{"compound": "InRhPtHf", "space_group": "F-43m, cubic", "method": "SevenNet-0 (machine-learned potential)", "remark": "doubtful: the cell is unstable against strain in DFT", "C11 [GPa]": 156.1, "C12 [GPa]": 172.1, "C44 [GPa]": 51.59}
{"compound": "ordered Mg₀.₄Zn₀.₆S₀.₆Se₀.₄", "space_group": "R3m, rhombohedral", "method": "r²SCAN", "cell volume per atom [Å³/atom]": 22.1}
{"compound": "ZnGePAs", "space_group": "Cc, monoclinic", "method": "CAM-B3LYP", "cell volume per atom [Å³/atom]": 21.4}
{"compound": "ordered In₀.₆₂₅Al₀.₃₇₅P", "space_group": "Cm, monoclinic", "system": "constrained to the In₅Al₃As₈ lattice", "method": "HSE06", "softest optical mode frequency at q = 0 (negative if unstable) [1/cm]": 54.41}
{"compound": "B11 AgTi", "system": "+2.4% shear, axes [100] and [001]", "method": "MACE-MPA-0 (machine-learned potential)", "remark": "without LO-TO splitting", "maximum zone-center phonon frequency (no LO-TO splitting) [1/cm]": 282}
{"compound": "SnAuY", "space_group": "P6₃mc, hexagonal", "method": "PBEsol", "remark": "without LO-TO splitting", "maximum zone-center phonon frequency (no LO-TO splitting) [1/cm]": 184}
{"compound": "Ba2MgP2", "space_group": "Cmc21", "method": "PBEsol", "me* [m0]": 0.44}
{"compound": "BiInO₄", "space_group": "C2/c, monoclinic", "method": "AM05", "near-Fermi-level density of states (DOS, window half-width ≈ 0.4 eV) [states/eV per atom]": 0.421}
{"compound": "SnPb₂MgS₄", "space_group": "C2/m, monoclinic", "method": "PBEsol", "incompressibility [GPa]": 61}
{"compound": "CaC2N2Se2", "space_group": "C2/c", "system": "+3.6% uniaxial strain along [010], other dimensions held", "method": "r²SCAN", "calculated band gap Eg [eV]": 3.33}
{"compound": "Hg5S2Se2Te", "space_group": "Imm2", "method": "PBEsol", "enthalpy of formation [eV atom⁻¹]": -0.18}
{"compound": "SnMn", "space_group": "P6/mmm, hexagonal", "method": "PBEsol", "softest optical mode frequency at q = 0 (negative if unstable) [1/cm]": 101.3}
{"compound": "Nb₂ScLuO₈", "space_group": "Cm, monoclinic", "method": "PBEsol", "shear modulus (VRH average) [GPa]": 46.10, "Hill-averaged Young's modulus [GPa]": 126.0, "Poisson's ratio (Hill)": 0.367, "longitudinal sound velocity vl (polycrystalline) [km s⁻¹]": 6.467, "polycrystalline transverse sound velocity [km s⁻¹]": 2.968}
{"compound": "ordered Ba₀.₅Sr₀.₅CuGa", "space_group": "P-3m1, trigonal", "method": "r²SCAN", "cell volume per atom [Å³/atom]": 25.3}
{"compound": "Mg2ZnC3N6", "space_group": "C2/m", "method": "evGW@r²SCAN", "calculated band gap Eg [eV]": 6.01}
{"compound": "Sn₃HgTe₃Se", "space_group": "Amm2, orthorhombic", "method": "HSE06", "cell volume per atom [Å³/atom]": 31.6}
{"compound": "TaBiBa₂O₆", "space_group": "R-3, rhombohedral", "system": "under biaxial strain of -2% in the (10-10) plane", "observed": "TaBiBa2O6 (R-3): band gap = 3.2 eV (film, 40 nm, optical absorption)", "method": "HISS", "remark": "doubtful: the cells may differ in a second way, such as a distortion that only some of them made, so their differences needn't come from the stated change", "calculated minimum direct band gap [eV]": 3.825}
{"compound": "Fe₃MoSi₂", "space_group": "P4/mmm, tetragonal", "system": "+1.6% strain along the [001] axis, no transverse cell relaxation", "method": "PBEsol", "softest optical mode frequency at q = 0 (negative if unstable) [1/cm]": 138.1}
{"compound": "Zn2GeSiAs4", "space_group": "I-4", "method": "r²SCAN", "me* [m0]": 0.18}
{"compound": "ordered Zn₀.₂₅Cd₀.₇₅Se₀.₅Te₀.₅", "space_group": "Amm2, orthorhombic", "method": "RS-DDH", "calculated minimum direct band gap [eV]": 1.374}
{"compound": "ordered MgSn₀.₅Si₀.₅N₂", "space_group": "I-42m, tetragonal", "method": "PBEsol+D3(BJ)", "calculated band gap Eg [eV]": 1.32}
{"compound": "K₂SCl₄IBr", "space_group": "I4, tetragonal", "method": "PET-MAD-S 1.6 (machine-learned potential)", "enthalpy of formation [eV atom⁻¹]": -1.09}
{"compound": "Ca3GeO", "space_group": "Imma", "observed": "Ca3GeO (Pm-3m): volume = 21.14 Å³/atom (diffraction)", "method": "HSE06", "cell volume per atom [Å³/atom]": 21.0}
{"compound": "rhombohedral NbKO₃", "system": "+1.5% [1-100] uniaxial strain", "observed": "unstrained NbKO3 (orthorhombic, Amm2): density = 4.617 g/cm³", "method": "r²SCAN", "lattice parameter c [Å]": 6.977, "density ρ [g/cm3]": 4.566, "mean nearest-neighbor separation [Å]": 2.060, "minimum distance from Nb to its nearest neighbors [Å]": 1.856, "maximum first-shell bond length around niobium [Å]": 2.250, "mean transverse normal strain [%]": -0.421}